Computed values

formula  space group  method  result  observed
LiNi$_{2}$Be  Fm$\bar{3}$m, cubic  phonons alone in PBEsol, at 300 K  electron MFP at 300 K 23.5 nm  -
Th$_{4}$RhPd  I422, tetragonal  r²SCAN  net magnetization 0.0 μB per atom  -
Ca$_{2}$HfN$_{2}$H  P$\bar{3}$m1, trigonal  r²SCAN  net magnetization 0.0 μB per atom  -
YAlC  Cmcm  r²SCAN+rVV10  density 4.35 g cm⁻³; atomization energy per atom 5.79 eV atom⁻¹; total DOS at the Fermi energy 0.123 per eV per atom  -
Y$_{4}$HgTe$_{3}$  Pm$\bar{3}$m, cubic  r²SCAN+rVV10  average volume per atom 29 Å^3/atom  -
anti-Ruddlesden-Popper Sr$_{4}$P$_{2}$O  -  r²SCAN+rVV10  average volume per atom 26 Å^3/atom  -
AgGaTeSe  Pna21  r²SCAN+rVV10  average electron effective mass 0.11 mₑ  -
BaW$_{2}$P$_{2}$  I4/mmm, tetragonal  r²SCAN  planar-surface α$_{s}$ 56 %; localized surface plasmon resonance quality factor −ε$_{1}$/ε$_{2}$ at 633 nm 0.00; R at 633 nm 43 %  -
glaserite K$_{3}$Na(SO$_{4}$)$_{2}$  -  r²SCAN+rVV10  average volume per atom 15 Å^3/atom  volume 14.59 Å³/atom (diffraction)
Pb$_{3}$Br$_{2}$Cl$_{4}$  P2$_{1}$2$_{1}$2$_{1}$, orthorhombic  HSE06  calculated bandgap energy 4.5 eV  -
ullmannite-type IrSbS  -  r²SCAN  average volume per atom 19 Å^3/atom  IrSbS (Pca21): volume 18.23 Å³/atom (diffraction)
Ba3Ge2O4Te3  R3m  r²SCAN  calculated Kane energy at the minimum direct band gap 0.00 eV  -
Ta$_{3}$NbC$_{2}$S$_{4}$  P3m1, trigonal  optB86b-vdW  net magnetization 0.0 μB per atom  -
NaNbN2  P63/mmc  r²SCAN+rVV10  DOS effective mass of electrons m$_{de}$ 1.47 mₑ; lightest principal electron mass 0.61 mₑ; heaviest principal electron mass 0.86 mₑ; energy separation to the next conduction band at the CBM 0.50 eV; density of states effective mass of holes m$_{dh}$ 3.35 mₑ; lowest hole effective mass in any crystal direction 0.57 mₑ  -
KAu$_{5}$  P6/mmm, hexagonal  r²SCAN  density 13.25 g cm⁻³; atomization energy per atom 3.24 eV atom⁻¹; total DOS at the Fermi energy 0.22 per eV per atom  -
YSiB  P$\bar{6}$m2, hexagonal  PBEsol, quasi-harmonic to first order  average linear thermal expansion coefficient at 300 K (PBEsol) 8.1 ppm/K; average linear thermal expansion coefficient from 300 to 1000 K calculated with PBEsol 9.5 ppm/K; GGA-PBEsol mean Grüneisen coefficient at 300 K 1.46  -